First-principles data

According to PBEsol, V<sub>2</sub>YLaO<sub>8</sub> [#119] (at 6 GPa) has a calculated smallest direct gap of 3.026 eV. At the HSE06+D3(BJ) level, Bi<sub>2</sub>Cu<sub>2</sub>O<sub>2</sub>SSe [#99] (under uniaxial strain of -2.4% in the [001] direction) shows a calculated smallest direct gap of 1.607 eV, an energy relative to the unstrained cell of 2.371 meV/atom and a uniaxial stress, positive in tension of -1.969 GPa. Experiment gives unstrained BiCuOS0.5Se0.5 (alloy, P4/nmm) a band gap of 0.89 eV (infrared diffuse reflectance).